Computed values

| Crystal | Symmetry | System | Method | Volume [Å³/atom] | experimental value |
|---|---|---|---|---|---|
| Al2GaInSb4 | P1, No. 1 | P1 chemical order, 54% hetero-pairs | PBEsol | 30.4 | - |
| MgLiBi | P4/nmm | - | PBE+D4 | 23.4 | - |
| CCrNTi | Cm, No. 8 | +2% (001) biaxial strain | PBEsol | 9.2 | - |
| Cr4MnSi3 | I4/mcm, No. 140 | - | PBE | 12.2 | - |
| CGe | P3m1, No. 156 | - | r2SCAN+SOC | 11.9 | - |
| rock-salt HfC | Fm-3m | - | PBEsol | 12.3 | - |
| Sn2GeSiSe8 | Cmm2 | - | MACE-MPA-0 (machine-learned potential) | 25.8 | - |
| AuGaLi2 | F-43m, No. 216 | - | PBE | 15.3 | volume 14.81 Å³/atom (diffraction) |
| L12 LaSn3 | Pm-3m, No. 221 | - | PBE+D3 | 27.0 | volume 27.17 Å³/atom (diffraction) |
| RuCuAl2 | Cmme | +1.2% uniaxial strain along [100] | r2SCAN | 13.3 | - |
| Ag3CdNiSe4 | P-43m, No. 215 | - | SevenNet-0 (machine-learned potential) | 25.6 | - |
| In2LaN3 | P-3m1, No. 164 | - | PBE | 14.8 | - |
| In4S3Te3 | C2/m, No. 12 | - | rVV10 | 28.7 | - |
| SSeW | P-6m2, No. 187 | - | GFN1-xTB (tight binding) | 17.9 | - |
| Al4P3Sb | Cm, No. 8 | - | GFN1-xTB (tight binding) | 22.0 | - |
| Al3As2P | P3m1, No. 156 | - | PBE | 22.6 | - |